{"formula": "ZnHgSTe", "sg": "Pmm2", "case": "+3% shear strain between [100] and [001]", "xc": "PET-OMat-S+D3(BJ) (machine-learned potential)", "strain energy per atom [meV atom⁻¹]": 1.883, "σ_shear [GPa]": 0.723}
{"formula": "trigonal caesium hexafluoroplatinate(IV)", "sg": "P-3m1", "xc": "DFT-HSE06", "calculated E_gap [eV]": 4.80}
{"formula": "trigonal In3PSb2", "sg": "P3m1", "xc": "DFT-r2SCAN", "E_form [eV/atom]": -0.23}
{"formula": "trigonal WMo3Se2Te6", "sg": "P3m1", "xc": "rev-vdW-DF2", "E_form [eV/atom]": -0.29}
{"formula": "MnFeNi6", "sg": "P4/mmm", "case": "-0.5% biaxial strain in the (001) plane", "xc": "MEAM (force field)", "cell volume per atom [Å³/atom]": 11.2}
{"formula": "orthorhombic ZrSi3O8", "sg": "Fmm2", "case": "under biaxial strain of +3% in the (100) plane", "xc": "AM05", "remark": "doubtful", "orientationally averaged effective hole mass (harmonic average) [m0]": 1.686}
{"formula": "orthorhombic Cu3Ag3Sn2", "sg": "Pmm2", "xc": "MACE-MPA-0 (machine-learned potential)", "E_form [eV/atom]": 0.06}
{"formula": "trigonal TiCoAl", "sg": "P3m1", "xc": "EAM (force field)", "remark": "doubtful: it relaxed to a cell whose proportions differ from the given one's by over 8%", "Voigt–Reuss–Hill shear modulus [GPa]": 42.87, "Hill Young's modulus EH [GPa]": 112.8, "C11 [GPa]": 177.4, "C12 [GPa]": 77.41, "C13 [GPa]": 58.26, "C33 [GPa]": 176.6}
{"formula": "tetragonal perovskite PbVO3", "case": "under biaxial strain of +0.75% in the (001) plane", "xc": "DFT-PBE", "largest on-site spin moment [μ_B]": 0.926}
{"formula": "fluorite-type strontium difluoride", "xc": "DFT-PBEsol", "lattice parameter a [angstrom]": 5.768, "density ρ [g cm⁻³]": 4.349, "⟨dNN⟩ [angstrom]": 2.497, "distance from fluorine to the closest atom in its first coordination shell [angstrom]": 2.497, "longest F bond length in the first coordination shell [angstrom]": 2.497, "experiment": "a = 5.8 Å, density = 4.24 g/cm³ (theoretical full density)"}
{"formula": "InSc3O6", "sg": "Cm", "xc": "DFT-PBE", "E_form [eV/atom]": -2.94}
{"formula": "monoclinic KNaMn2F6", "sg": "P2_1/m", "xc": "PBE+U", "cell volume per atom [Å³/atom]": 14.4}